Calculated properties

V8Hg (I4/mmm); r2SCAN meta-GGA; volume 14.1 Å³/atom
Cu2CrSiSe4 (Pmn21), +1.2% biaxial strain in the (100) plane; PET-OMat-S (machine-learned potential); volume 22.3 Å³/atom
OsAsP (P2/m); HSE06 hybrid DFT; volume 15.7 Å³/atom
alpha-MoB2, +0.5% strain applied along the [1-100] axis; PET-OMAD-S (machine-learned potential); volume 8.6 Å³/atom [experiment: unstrained MoB2 (P6/mmm): volume 8.36 Å³/atom (diffraction)]
Ge2CdBi2 (I4/mmm); r2SCAN meta-GGA; volume 25.5 Å³/atom
Mn6SiC2F6 (P-31m); rev-vdW-DF2 (remark: doubtful); volume 11.4 Å³/atom
Rb2Sc2Bi2S (I4/mmm); GGA-PBEsol; volume 32.1 Å³/atom
MgCu8 (I4/mmm); r2SCAN meta-GGA; volume 12.1 Å³/atom
W2ZrS5Te (P3m1); GFN1-xTB (tight binding) (remark: doubtful: it relaxed to a cell whose proportions differ from the given one's by over 8%); volume 18.6 Å³/atom
Ba3Al3CdAu4 (Cm); PET-MAD-S 1.6 (machine-learned potential); volume 25.2 Å³/atom
Sr2NI (R-3m); r2SCAN meta-GGA; volume 27.0 Å³/atom [experiment: volume 26.83 Å³/atom (diffraction)]
Ta5Mo (Cmmm), at 16 GPa; GGA-PBEsol; volume 16.2 Å³/atom
Cu6InSn (P-6m2); SevenNet-l3i5 (machine-learned potential); volume 14.4 Å³/atom
RbIBr2 (R-3m), +1.2% strain applied along the [0001] axis; DFT-LDA; volume 48.8 Å³/atom
CeZnPO (R-3m), +0.75% biaxial strain in the (10-10) plane; GGA-PBEsol; volume 17.1 Å³/atom
Ge2H6O2S (Cmcm); r2SCAN+D3(BJ) (remark: doubtful: two programs disagree under rVV10); volume 13.9 Å³/atom